Formula; Space group; System; Method; Remark; Highest phonon wavenumber at q = 0 (without LO–TO splitting) [1/cm]; experiment
GaInCu2O4; C2/m, monoclinic; -; r²SCAN; without LO-TO splitting; 697; -
VLiMgO4; Cmcm, orthorhombic; P = 5 GPa; HSE; without LO-TO splitting; 963; -
BiPSe3; R3m, rhombohedral; P = 3 GPa; r²SCAN+D3(BJ); without LO-TO splitting; 305; -
PbSnSi2CGe3; Cm, monoclinic; -; r²SCAN; without LO-TO splitting; 665; -
GaRhTiMg; F-43m, cubic; -; PET-OMat-S+D3(BJ) (machine-learned potential); without LO-TO splitting; 341; -
TaInO4; F-43m, cubic; -; r²SCAN+D3(BJ)-ATM; without LO-TO splitting; 1019; TaInO4 (P2/c): highest zone-centre phonon 829 cm⁻¹ (powder, Raman scattering)
BaZnO2; P3121; -; PET-MAD-S 1.6 (machine-learned potential); without LO-TO splitting; 636; -
Lu4PAsBiSb; P2/m; -; r²SCAN; without LO-TO splitting; 261; -
HgZn6S6Se; R3m, rhombohedral; -; PET-OMat-S (machine-learned potential); without LO-TO splitting; 325; -
NiWTi2; Fm-3m, cubic; ε = +1.5% along [001], all other strain components zero; r²SCAN; without LO-TO splitting; 278; -
Heusler SnPd2Lu; -; [001], [110] shear strain component = +2.25%; HSE; without LO-TO splitting; 144; -
Sn3Cu2La; P6/mmm, hexagonal; -; MACE-MPA-0 (machine-learned potential); without LO-TO splitting; 176; -